Calculated properties

1. spinel sodium molybdate, uniaxial strain ε = -1% along [001]: r2SCAN meta-GGA atomic volume 13.2 Å³ per atom; vs measured: unstrained Na2MoO4 (Fd-3m): volume = 13.50 Å³/atom (298 K, diffraction)
2. HfCoNiSi2 [I-4m2], -0.75% biaxial strain in the (100) plane: PET-OMat-S (machine-learned potential) atomic volume 13.3 Å³ per atom
3. magnesium antimonide (Mg$_{3}$Sb$_{2}$) [No. 224]: DFT-LDA atomic volume 28.7 Å³ per atom; vs measured: Mg3Sb2 (P-3m1): volume = 26.18 Å³/atom (diffraction)
4. BST50 (BaSrTi$_{2}$O$_{6}$) [No. 8], +3% (001) biaxial strain: PET-OMat-S (machine-learned potential) atomic volume 13.3 Å³ per atom
5. Pr$_{11}$Ni$_{4}$In$_{9}$ [No. 65]: DFT (PBE) atomic volume 26.5 Å³ per atom
6. Hf$_{2}$SnSe$_{6}$ [No. 71], at 2 GPa: DFT (PBE) atomic volume 23.9 Å³ per atom
7. fluorite-type Al2Cu [Fm-3m]: PET-MAD-S 1.6 (machine-learned potential) atomic volume 15.9 Å³ per atom; vs measured: Al2Cu (I4/mcm): volume = 14.96 Å³/atom (diffraction)
8. rock-salt InN [Fm-3m]: WC atomic volume 12.5 Å³ per atom; vs measured: InN (P63mc): volume = 15.39 Å³/atom (diffraction)